Simulation summary

| crystal | space group | system | theory | remark | result | experimental value |
|---|---|---|---|---|---|---|
| Ga₃PAs₂ | I-4m2 | +2.4% biaxial strain in the (001) plane | PET-MAD-S 1.6+D3(BJ) (machine-learned potential) | - | mean phonon thermal conductivity κph at a temperature of 300 K 29.93 W/mK; κL (⊥ c, 300 K) 33.73 W/mK; κl,avg (300 K, no isotope scattering) 30.55 W/mK | - |
| Ba₂Ta₂O₇ | Imma | +3.6% shear strain between [001] and [010] | evGW0@r²SCAN | - | calculated minimum direct band gap 5.066 eV | - |
| Ta₂W₂CN₃ | P3m1 | - | DFT-PBEsol | - | resistivity ρ at 300 K 53.0 μΩ cm | - |
| KGeAs | P3m1 | - | DFT (LDA) | - | calculated band gap 0.18 eV | - |
| ScAg₃As₂O₈ | C2/m | at 6 GPa | DFT-HSE06 | without LO-TO splitting | ω_max(Γ) 901 cm⁻¹ | - |
| CuAuIn4 | P4/mmm | - | DFT (LDA) | - | density of states N(E) averaged over approximately EF ± 0.4 eV 0.297 states/eV per atom | - |
| MoSiGe | P3₂12 | -0.75% biaxial strain in the (0001) plane | PET-MAD-S 1.6 (machine-learned potential) | without LO-TO splitting | ω_max(Γ) 351 cm⁻¹ | - |
| Cs2AuI | R-3m | - | vdW-DF2 | doubtful | hole effective mass (harmonic mean over directions) 1.534 m_0 | - |
| ScNi₄Pb | Cmmm | - | BEEF-vdW | - | density of states N(E) averaged over approximately EF ± 0.2 eV 0.965 states/eV per atom | - |
| lanthanum sulfofluoride | Pnma | - | DFT-PBEsol | - | mean atomic volume 21.9 Å3/atom | LaSF (P4/nmm): volume 19.09 Å³/atom (diffraction) |
| ordered Ba₀.₈Sr₀.₂Te | R-3m | - | PET-OMat-S (machine-learned potential) | without LO-TO splitting | ω_max(Γ) 137 cm⁻¹ | - |
| Ba₂AuIn₃ | Cm | +1.5% biaxial strain in the (001) plane | DFT-r2SCAN | - | mean atomic volume 31.7 Å3/atom | - |
| ordered MgSi₀.₇₅Ge₀.₂₅N₂ | P1 | +1.2% uniaxial strain along [010] | DFT-r2SCAN | - | calculated band gap 4.28 eV | - |
| ordered Ba₂Zn₀.₅Cd₀.₅ | Cmmm | -4.5% biaxial strain in the (001) plane | r²SCAN+SOC | - | calculated band gap 0.00 eV | - |
| ordered Mg₀.₄Zn₀.₆O | Cm | - | DFT-PBEsol | - | ΔEf -1.93 eV per atom | - |
| Sc₂V₂O₇ | C2/m | - | DFT-r2SCAN | - | lattice parameter a 6.251 angstrom; b-axis lattice constant 8.914 angstrom; c lattice constant 5.091 angstrom; density 3.611 g/cm³; nearest-neighbor distance averaged over all atoms 1.841 angstrom; lattice parameter β (conventional cell) 99.97 deg | - |